optB86b-vdW run on argon (Ar) (Fm-3m, No. 225), under an applied pressure of 4.5 GPa finished: electron effective mass = 0.47 m_e; vs observed: Ar (solid, Fm-3m) at ambient pressure: electron mass = 0.45 m_e (from Wannier series of methyl iodide impurity, impurity absorption spectra)
MACE-MPA-0 (machine-learned potential) run on Al2Cu3Zn (Imma, No. 74) finished: lowest Γ-point phonon frequency excluding acoustic modes (imaginary reported as negative) = -29.06 cm^-1
DFT (PBEsol) run on B4CaNb (P6/mmm, No. 191) finished: lattice constant a = 3.097 angstrom, c-axis length = 7.414 angstrom, ρ_calc = 4.751 g/cm^3, nearest-neighbor distance averaged over all atoms = 2.052 angstrom
HSE06 hybrid DFT run on manganese disulfide (MnS2) (Fd-3m, No. 227) finished: largest local spin magnetic moment μ_spin = 3.491 μB; vs observed: MnS2 (pyrite, Pa-3): ordered moment = 5 μB (for Mn)
DFT (PBEsol) run on I4In3Rb (Cmmm, No. 65) finished: ΔEf = -0.80 eV atom⁻¹
MACE-MPA-0 (machine-learned potential) run on Al2LaO6Y (Pmma, No. 51), Pmma ordering, 67% unlike pairs finished: volume per atom = 10.8 Å³/atom
rVV10 run on C10H10Br4N2Pt (C2/m, No. 12), constrained to the C10H10Cl4N2Pt lattice finished: nearest-neighbor distance averaged over all atoms = 1.354 angstrom, average distance from the Br site to its 5 nearest neighbors = 2.616 angstrom
r2SCAN meta-GGA run on AlNi6Se2 (I4mm, No. 107), constrained to the Ni6AlTe2 lattice finished: nearest-neighbor distance averaged over all atoms = 2.426 angstrom
DFT (PBEsol) run on Co2Hf4IrRh (Amm2, No. 38) finished: volume per atom = 16.5 Å³/atom
SevenNet-l3i5 (machine-learned potential) run on TaZn2 (Fd-3m, No. 227) finished: ΔEf = -0.10 eV atom⁻¹
r2SCAN meta-GGA run on GaInCr2O8 (P-3m1) finished: ΔEf = -1.68 eV atom⁻¹
PET-OMat-S (machine-learned potential) run on Hf5N3Ti2 (R-3m, No. 166) finished: ΔEf = -1.09 eV atom⁻¹
r²SCAN+rVV10 run on Mo3Se3Te5W (P3m1, No. 156) (remark: doubtful: the gap is so narrow that the bands may be inverted) finished: electron effective mass = 0.61 m_e
TM run on CoGe2Ni (P21/m, No. 11) finished: density of states N(E) averaged over approximately EF ± 0.2 eV = 0.531 states/eV per atom
DFT (PBEsol) run on Au2Cu3Pd3 (Cmmm, No. 65), +2% (001) biaxial strain, out-of-plane dimension fixed finished: density of states N(E) averaged over approximately EF ± 0.2 eV = 0.470 states/eV per atom, energy relative to the unstrained structure = 12.36 meV atom⁻¹, average in-plane normal stress (+ tensile, − compressive) = 6.857 GPa
HISS run on NiPt (P2/m, No. 10), uniaxial strain ∥ [001]: +1% finished: magnetization M = 0.71 μB per atom; vs observed: unstrained NiPt (disordered, Fm-3m): saturation moment per atom = 0.25 μB (disordered, vibrating sample magnetometer)
HSE06 hybrid DFT run on SBN50 (BaSrNb4O12) (P2/m, No. 10) finished: calculated VBM–CBM gap = 4.12 eV; vs observed: Sr0.5Ba0.5Nb2O6 (tetragonal tungsten bronze, P4bm): band gap = 3.26 eV (ceramic, spectroscopic ellipsometry)
GFN1-xTB (tight binding) run on Ga2Al2P3Sb (R3m) finished: isotropic shear modulus μ (Hill approximation) = 27.81 GPa, Young's modulus (Voigt–Reuss–Hill average) = 73.53 GPa, C11 = 107.7 GPa, C12 = 57.25 GPa, C13 = 39.13 GPa, C33 = 133.6 GPa
CHGNet 0.3.0 (machine-learned potential) run on ZnGa2S4 (Fd-3m) finished: volume per atom = 19.0 Å³/atom
r2SCAN meta-GGA run on MgS3Si (C2/c, No. 15) finished: calculated VBM–CBM gap = 2.57 eV
HISS run on Cl4H2Si2 (P21/c, No. 14), under an applied pressure of 4 GPa finished: calculated VBM–CBM gap = 6.18 eV
HSE06 hybrid DFT run on zirconium germanate (ZrGeO4) (P4/nbm, No. 125), +2% (001) biaxial strain, out-of-plane dimension fixed finished: calculated VBM–CBM gap = 5.18 eV
LAK run on La2NiO6Sn (P4/mmm, No. 123), under an applied pressure of 3 GPa finished: calculated VBM–CBM gap = 0.45 eV
MS1 run on AlAs2In2P (P3m1, No. 156), under an applied pressure of 6 GPa finished: calculated smallest direct gap = 1.129 eV